Simulation summary

Pb2ZnSSe2 (Imm2) was studied in DFT-HSE06, where its volume equals 24.9 Å³ per atom.

Within vdW-DF3-opt1, H2BiSbS4 (Cm) is found to have a volume of 22.3 Å³ per atom.

Within SevenNet-l3i5+D3(BJ) (machine-learned potential), SrZn2F6 (C2/m) (-2.4% biaxial strain in the (001) plane) is found to have a volume of 14.7 Å³ per atom.

GaAlSb2 (Pmn21) was studied in DFT (LDA), where its volume equals 28.1 Å³ per atom.

Hf4C2SbTe (P-6m2) was studied in DFT-PBEsol, where its volume equals 17.0 Å³ per atom.

In2Ga2S2TeSe (Pm) was studied in DFT (LDA), where its volume equals 23.4 Å³ per atom.

Within DFT-r2SCAN, SrAuLiSi2 (I-4m2) is found to have a volume of 19.4 Å³ per atom.

Within DFT-PBEsol, CsRb2KS2 (P-4m2) is found to have a volume of 38.0 Å³ per atom.

YZnSbO (R-3m) was studied in DFT-r2SCAN, where its volume equals 19.9 Å³ per atom.

Within B3LYP+SOC, ordered Mg0.5Hg0.5Te (P-4m2) is found to have a volume of 36.0 Å³ per atom.

Within HSE06+D3(BJ), InSnO3 (P-31m) is found to have a volume of 16.7 Å³ per atom.

B3 BeS (+1% isotropic strain within the (110) plane) was studied in DFT-PBEsol, where its volume equals 14.4 Å³ per atom.

Within r2SCAN+D3(BJ)-ATM, CsI2Cl (R-3m) is found to have a volume of 43.4 Å³ per atom.

Sr3Ca3CoCu2Al3 (Cm) was studied in SevenNet-0 (machine-learned potential), where its volume equals 30.7 Å³ per atom.

MoAs2 (C2/m) was studied in PET-MAD-S 1.6 (machine-learned potential), where its volume equals 17.2 Å³ per atom. When MoAs2 (C2) is measured, the volume is 16.77 Å³/atom (diffraction).

V2MnIr2Ru (I4mm) was studied in PET-OMat-S (machine-learned potential), where its volume equals 14.0 Å³ per atom.

B11 TiAg (+2.4% uniaxial deformation along [110]) was studied in BEEF-vdW, where its volume equals 17.9 Å³ per atom. In the lab, unstrained TiAg (P4/mmm) shows a volume of 17.17 Å³/atom (diffraction).

Within HISS, β-WP2 is found to have a volume of 14.4 Å³ per atom. Experiment gives it a volume of 14.64 Å³/atom (diffraction).

Within DFT-HSE06, TaNi2Al (Fm-3m) (+1% isotropic strain within the (001) plane) is found to have a volume of 13.1 Å³ per atom.

Within DFT-r2SCAN, Co2ZrGe2 (I4/mmm) is found to have a volume of 14.4 Å³ per atom.

Ca3In2Ge (Cmmm) was studied in DFT-r2SCAN, where its volume equals 26.7 Å³ per atom.

InBNP (R3m) (at 15 GPa) was studied in SCAN+rVV10, where its volume equals 12.6 Å³ per atom.

Within HSE12s, B19 NbPt is found to have a volume of 16.0 Å³ per atom.

Sc3Ge (Pm-3m) was studied in SevenNet-0 (machine-learned potential), where its volume equals 20.6 Å³ per atom.

Within PET-OMAD-S (machine-learned potential), scheelite-type RbTcO4 (I41/a) is found to have a volume of 18.6 Å³ per atom. Measurements on it find a volume of 18.70 Å³/atom (diffraction).

Within SCAN, Pt3Rh (Pm-3m) (at 4 GPa) is found to have a volume of 14.3 Å³ per atom.

Within HSEsol, LiAgSe (F-43m) is found to have a volume of 19.4 Å³ per atom.

ordered Ga0.5Al0.5N (P4/nmm) (+0.8% isotropic strain within the (001) plane) was studied in DFT (LDA), where its volume equals 8.8 Å³ per atom.

Ti3Te2 (I4/mmm) was studied in r2SCAN+D3(BJ)-ATM, where its volume equals 21.8 Å³ per atom.

Within DFT (LDA), LaIrSn3 (I4mm) is found to have a volume of 24.2 Å³ per atom.

α-Sn (Fd-3m) (+0.5% biaxial strain in the (110) plane) was studied in LAK, where its volume equals 38.3 Å³ per atom. Experimentally, unstrained Sn (Fd-3m) has a volume of 34.19 Å³/atom (diffraction).

Within DFT-PBEsol, HfPt2Ga (P6_3/mmc) (+1.5% isotropic strain within the (11-20) plane) is found to have a volume of 17.0 Å³ per atom.